DFT results

crystal & space group & system & experimental value & method & calculated bandgap [eV] \\
\hline
ZnAl2Se2S2 & C2 & - & - & G0W0 with spin-orbit coupling & 4.20 \\
Na2Te4O9 & P-1 & - & - & r2SCAN & 3.51 \\
Ga2TeS2 & I41md & - & - & HSE06+D3 & 2.95 \\
LaY7Ni4F32 & Cm & - & - & r2SCAN+U & 5.14 \\
Y2P4O13 & C2221 & - & - & r2SCAN+rVV10 & 6.36 \\
Bi3InO6 & R-3 & - & - & r2SCANh & 3.41 \\
ZnGa(HPO4)(PO4)·2H2O & P21 & no spin & - & r2SCAN+rVV10 & 4.95 \\
trirutile Cr2WO6 & - & - & - & HSE06 & 2.80 \\
BaAgScTe3 & Cmcm & - & - & HSE06 & 1.09 \\
Sr2BeP2 & Cmc21 & - & - & HSE06 & 0.26 \\
Zn2InGaO5 & P63/mmc & - & band gap 3.23 eV (powder, optical gap) & HSE06 & 3.10 \\
HfCu2P2 & P-3m1 & - & - & r2SCAN & 0.00 \\